Cu3Co in R-3m, No. 166 | EAM (force field) (remark: without LO-TO splitting) | ω_max(Γ): 290 cm⁻¹
FeReB2 in Amm2, No. 38 | r²SCAN+rVV10 | D(E) averaged from about 0.2 eV below to about 0.2 eV above EF: 0.442 states/eV per atom | Fermi-surface average of vF: 4.148 10⁵ m/s | spin polarization near the Fermi level: -17.96 % | maximum atom-resolved spin moment: 2.145 μB
Cu2Cd2Ca3As4 in P-3m1, No. 164, -1.5% biaxial strain in the (11-20) plane | DFT-LDA | volume per atom: 20.0 A^3/atom
Sr2BaBPO3 in P63mc, No. 186 | MACE-MPA-0 (machine-learned potential) | polycrystalline shear modulus in the Voigt-Reuss-Hill approximation: 33.31 GPa | aggregate Young's modulus Y (VRH): 82.17 GPa | highest Γ-point phonon frequency of the simulation cell: 1197 cm⁻¹ | excess enthalpy over a mechanical mixture of P63/mmc Sr3BPO3 and P63/mmc Ba3BPO3: -5.617 meV/atom | isotropic Poisson ratio (VRH): 0.233 | speed of sound (longitudinal, polycrystalline): 4.790 km/s
CdNaKTe2 in I-4m2, No. 119 | MS2 | conduction-band effective mass: 0.18 m₀
Al2Mo5W in P-4m2, No. 115 | r²SCAN | D(E) averaged from about 0.2 eV below to about 0.2 eV above EF: 0.439 states/eV per atom
BaPH in R3m, No. 160 | r²SCAN | conduction-band effective mass: 0.45 m₀
Al3Cu in P21/m, No. 11, on the lattice of AgAl3 | HSE | calculated bandgap energy: 0.00 eV
SnGe3SeTe3 in Pm, No. 6 | r²SCAN+rVV10 | calculated lowest direct bandgap: 0.606 eV
La2Rh3Ge in R-3m, -1.5% biaxial strain in the (0001) plane | r²SCAN (remark: without LO-TO splitting) | ω_max(Γ): 252 cm⁻¹
In2GaAlSb3As in P1, +2% biaxial strain in the (001) plane | r²SCAN | maximum first-shell Al–neighbour separation r_max: 2.703 Å | lattice strain Δd/d0 of the (001) planes: -2.015 %
SrAu2Si2 in I4/mmm, on the lattice of LaAu2Si2 | GGA-PBEsol | lowest zone-center optical phonon frequency (negative if imaginary): 60.20 cm⁻¹
V3Si2 in P4/mbm | PET-MAD-S 1.6 (machine-learned potential) (remark: without LO-TO splitting) | ω_max(Γ): 522 cm⁻¹
WMoO6 in P4/n, No. 85 | B3PW91 | calculated bandgap energy: 2.02 eV
GaAlAu4Mg2Ca2 in C222, No. 21, -1.5% biaxial strain in the (010) plane | r²SCAN (remark: without LO-TO splitting) | ω_max(Γ): 331 cm⁻¹
half-Heusler NiLuSb in F-43m, No. 216, at 4 GPa | PET-OMAD-S (machine-learned potential) | polycrystalline shear modulus in the Voigt-Reuss-Hill approximation: 58.61 GPa | aggregate Young's modulus Y (VRH): 149.0 GPa | elastic tensor component C11: 217.9 GPa | elastic tensor component C12: 53.58 GPa | elastic tensor component C44: 46.64 GPa | isotropic Poisson ratio (VRH): 0.271
Zn3Mg2S4Se in I-4m2, No. 119 | GGA-PBEsol | direction-averaged optical dielectric constant: 5.398 | κl,avg (300 K): 11.62 W/(m K) | lattice thermal conductivity perpendicular to the c axis at room temperature: 14.08 W/(m K) | average lattice thermal conductivity of the isotopically pure crystal at room temperature: 12.21 W/(m K) | long-wavelength index of refraction (isotropic average): 2.323 | double refraction (ne − no): -0.036
wurtzite GaP, at 0.5 GPa | PBEsol+D4 | calculated lowest direct bandgap: 1.362 eV [measured: GaP (P63mc): band gap = 2.19 eV (nanostructure, film, 10 K, photoluminescence excitation)]
Ca2PI in R-3m | PET-OMAD-S (machine-learned potential) | polycrystalline shear modulus in the Voigt-Reuss-Hill approximation: 21.21 GPa | aggregate Young's modulus Y (VRH): 52.62 GPa | elastic tensor component C11: 70.61 GPa | elastic tensor component C12: 19.38 GPa | elastic tensor component C13: 19.15 GPa | elastic tensor component C33: 50.75 GPa
Bi2PtNi in P-3m1, No. 164 | r²SCAN (remark: without LO-TO splitting) | ω_max(Γ): 202 cm⁻¹
ScPdCuGe2 in I-4m2, -3.6% biaxial strain in the (001) plane | GGA-PBEsol | D(E) averaged from about 0.2 eV below to about 0.2 eV above EF: 0.393 states/eV per atom | elastic strain energy: 21.44 meV/atom | ⟨σ∥⟩ (tension positive): -6.097 GPa
Ag4TiTe3S in Cm | r²SCAN+rVV10+SOC | E_form: -0.35 eV atom⁻¹
VGaO4 in Fd-3m, No. 227 | GGA-PBEsol | E_form: -2.05 eV atom⁻¹
Ti2CuAg3 in P-6m2, +1.5% biaxial strain in the (11-20) plane, other dimensions held | r²SCAN | average nearest-neighbor distance: 2.622 Å | distance from copper to the closest atom in its first coordination shell: 2.647 Å | maximum first-shell Cu–neighbour separation r_max: 2.982 Å
CdGaAlSSe3 in P1, +1% biaxial strain in the (001) plane | HSE | volume per atom: 25.7 A^3/atom
MnAgO2 in C2/m, No. 12, -2% biaxial strain in the (100) plane | HISS (remark: not the ground state) | magnetic moment: 1.00 μB/atom
Ta2Y5O12 in C2/m, No. 12 | WC (remark: doubtful: it includes the strain energy of another functional's geometry) | E_form: -3.52 eV atom⁻¹
Sc3LuO6 in R-3, No. 148 | DFT-LDA | E_form: -3.81 eV atom⁻¹
CdLiSeCl in R3m, No. 160 | TASK (remark: doubtful) | harmonic average of the effective mass of holes over crystal directions: 0.453 m₀
Zn4Zr4CdMg3 in I4mm, No. 107 | AM05 | D(E) averaged from about 0.4 eV below to about 0.4 eV above EF: 0.577 states/eV per atom
VTaTi2C4 in P2/m, No. 10 | MS0 | D(E) averaged from about 0.2 eV below to about 0.2 eV above EF: 0.345 states/eV per atom
Cd2Na2RbCsO4 in Cm, No. 8 | r²SCAN | conduction-band effective mass: 0.32 m₀